GeI2 in P63mc, on the lattice of GeAt2 by r2SCAN+rVV10 => hole eff. mass (directional harmonic avg.) 1.566 mₑ
phi-AgIn2 in I4/mcm, +1% uniaxial strain along [110] by HSEsol => mean atomic volume 21.6 Å^3/atom; vs experiment: unstrained AgIn2 (I4/mcm): volume = 22.17 Å³/atom (diffraction)
YAu4In in Cmmm by DFT (LDA) => DOS near E_F (about ±0.2 eV) 0.465 states/eV per atom
tetragonal PtS, biaxially strained by -0.75% in the (001) plane by DFT (r2SCAN) => energy difference ΔE with respect to the unstrained lattice 1.177 meV per atom, mean in-plane stress σ_∥ (positive = tensile) -1.299 GPa
CrCl6 in P-31m by mTASK => net magnetization 0.00 μB/atom
TaCoNiGa in F-43m, at the lattice parameters of TaCoNiAl by BLYP => DOS near E_F (about ±0.2 eV) 1.005 states/eV per atom, average v_F 2.213 10⁵ m/s, spin polarization ratio near the Fermi energy -15.86 %, maximum spin magnetic moment on a single atom 0.350 μ_B
RuCo2IrRh2Al6 in Pmm2, ordered Pmm2 structure with 17% unlike-atom pairs by HSEsol => calculated bandgap energy 0.00 eV
Cr2C in I4/mcm by DFT (PBEsol) => reflectance at 589 nm 64.20 %, n(589 nm) 3.553, optical extinction coefficient at a wavelength of 589 nm 4.356, n(193 nm) 2.160, optical extinction coefficient at a wavelength of 193 nm 2.679
Ba3Sr3Pb2SbGe3 in C2 by SevenNet-0 (machine-learned potential) => mean atomic volume 36.2 Å^3/atom
CsSbCl6 in R-3m by DFT (PBEsol) => mean atomic volume 32.6 Å^3/atom
ZrSiC2 in Pmm2 by MS2 => enthalpy of formation 0.45 eV atom⁻¹
Sb3Ga3N5As in P3m1, +1% biaxial strain in the (0001) plane, other dimensions held by HSE06+D3(BJ) => DOS near E_F (about ±0.4 eV) 0.153 states/eV per atom
Sn2Se in P6_3/mmc by r2SCAN+SOC => enthalpy of formation -0.01 eV atom⁻¹
Sr2CuF6 in Cmce, under uniaxial strain of -1% in the [100] direction by DFT (r2SCAN) => maximum first-shell bond length around copper 1.890 Å, average strain perpendicular to the loading direction 0.352 %
NbW2MoS8 in P3m1, +2.4% uniaxial strain along [1-100] by r2SCAN+rVV10 => DOS near E_F (about ±0.4 eV) 0.195 states/eV per atom, energy difference ΔE with respect to the unstrained lattice 6.600 meV per atom, uniaxial stress (+ tensile, − compressive) 4.796 GPa
Ti3Ru3IrPt2Sn3 in Imm2, +2.25% strain along the [100] axis, no transverse cell relaxation by DFT (PBEsol) (remark: doubtful: the average over energy may be far from the value at the Fermi level itself, and can even change the other way) => DOS near E_F (about ±0.4 eV) 0.418 states/eV per atom
USbS in I4/mmm by MACE-MPA-0 (machine-learned potential) => mean atomic volume 23.3 Å^3/atom
ordered InP0.5As0.5 in P-4m2 by PET-MAD-S 1.6 (machine-learned potential) => bulk modulus B 60 GPa
LiCu2F6 in P321 by LAK => net magnetization 0.33 μB/atom
Mg4Hf4Cu3AgZn4 in P-43m by optB88-vdW (remark: doubtful: it includes the strain energy of another functional's geometry) => enthalpy of formation -0.16 eV atom⁻¹
C8H4Cr2Se8P2 in Cmce by r2SCAN+rVV10 => density 2.735 g/cm^3, mean nearest-neighbour distance 1.632 Å, a-axis lattice constant 14.69 Å, cell length b 12.91 Å, lattice constant c 11.49 Å, mean first-shell distance at the Se site 1.690 Å
In3AlAs2Sb2 in Pmm2 by DFT (r2SCAN) => G_H 27.68 GPa, Hill Young's modulus E_H 70.79 GPa, ν_VRH 0.279, estimated Vickers hardness (empirical correlation) 4.180 GPa, polycrystalline longitudinal sound velocity 4.145 km/s
ScRuSn5 in P4/mmm by DFT (r2SCAN) => density 7.685 g/cm^3, mean nearest-neighbour distance 2.891 Å, a-axis lattice constant 4.635 Å, lattice constant c 7.439 Å, mean first-shell distance at the Sn site 3.153 Å
ZnGaF5 in Immm, under uniaxial strain of -3% in the [100] direction by DFT (PBEsol) => mean atomic volume 12.6 Å^3/atom